{"compound": "FeNi₃", "space_group": "I4/mmm, no. 139", "method": "DFT (r2SCAN)", "density of states within about 0.4 eV of the Fermi energy [states/eV per atom]": 0.759, "spin polarization near the Fermi level [%]": -62.14, "highest Gamma-point phonon wavenumber of the calculated cell [cm-1]": 287.6, "highest spin moment of any atom [Bohr magnetons]": 3.135, "measured": "FeNi3 (phase not stated): ordered moment = 2.97 μB (for Fe, ordered alloy, order about 0.9 assumed, neutron diffraction)"}
{"compound": "Cu₂GaBS₄", "space_group": "I4̄2m, no. 121", "method": "DFT (LDA)", "hole effective mass m_h* harmonically averaged over directions [m_0]": 0.367}
{"compound": "SrIrF₆", "space_group": "R3̄, no. 148", "method": "hybrid DFT (HSE06)", "mean atomic volume [Å^3/atom]": 19.2}
{"compound": "YTiNi4Ga2", "space_group": "P-6m2", "method": "DFT-PBEsol", "wavenumber of the lowest-lying optical phonon at the Brillouin zone centre (negative if imaginary) [cm-1]": 87.55, "basal-plane ρ_e-ph at 300 K [μΩ·cm]": 25.58, "c-axis electron-phonon resistivity at 300 K [μΩ·cm]": 65.99, "electron-phonon interaction constant lambda": 0.449, "mean free path of electrons at 300 K [nm]": 3.964}
{"compound": "Heusler FeCo₂Ge", "system": "+0.8% strain applied along the [111] axis", "method": "AM05+SOC", "magnetic moment [μ_B/atom]": 1.37, "measured": "unstrained FeCo2Ge (Fm-3m): saturation moment per atom = 1.42 μB (polycrystal, saturation magnetisation at 5 K)"}
{"compound": "Sn₂AsSe", "space_group": "R3̄m, no. 166", "method": "DFT (LDA)", "formation enthalpy [eV atom⁻¹]": -0.19}
{"compound": "V₂CrFe", "space_group": "Fm3̄m, no. 225", "method": "vdW-DF", "wavenumber of the lowest-lying optical phonon at the Brillouin zone centre (negative if imaginary) [cm-1]": 240.4}
{"compound": "alpha-VIr", "method": "TASK", "density of states within about 0.2 eV of the Fermi energy [states/eV per atom]": 0.495, "Fermi-surface average of v_F [10⁵ m/s]": 3.250}
{"compound": "Rb2NaLiZn2Se4", "space_group": "C222", "method": "PET-OMat-S (machine-learned potential)", "Voigt–Reuss–Hill shear modulus [GPa]": 11.80, "aggregate Young's modulus Y (VRH) [GPa]": 30.20, "Hill-averaged Poisson ratio": 0.280, "aggregate compressional wave velocity V_P [km s⁻¹]": 3.095, "shear sound speed (polycrystalline) [km s⁻¹]": 1.711, "Debye temperature Θ_D from the average sound velocity [K]": 189.9}
{"compound": "ordered Mg₀.₂Hg₀.₄Zn₀.₄Te", "space_group": "R3m, no. 160", "method": "PBE0-1/3", "calculated direct band gap [eV]": 2.214}
{"compound": "HgPb₃Se₃Te", "space_group": "R3m, no. 160", "system": "pressurized to 4 GPa", "method": "hybrid DFT (HSE06)", "calculated band-gap energy [eV]": 0.46}
{"compound": "Zr₂CS MAX phase", "space_group": "P6₃/mmc, no. 194", "method": "DFT (LDA)", "density of states within about 0.2 eV of the Fermi energy [states/eV per atom]": 0.203}
{"compound": "BaVBiO₆", "space_group": "P312, no. 149", "method": "DFT (r2SCAN)", "mean atomic volume [Å^3/atom]": 15.7}
{"compound": "Hf₂WNi", "space_group": "P4/mmm, no. 123", "method": "hybrid DFT (HSE06)", "mean atomic volume [Å^3/atom]": 17.3}
{"compound": "InGa7Se6S2", "space_group": "P3m1", "method": "HSEsol+SOC", "calculated band-gap energy [eV]": 1.66}
{"compound": "wurtzite InP", "space_group": "P63mc", "system": "-1.6% uniaxial strain along [11-20]", "method": "Vashishta (force field)", "wavenumber of the lowest-lying optical phonon at the Brillouin zone centre (negative if imaginary) [cm-1]": 71.01}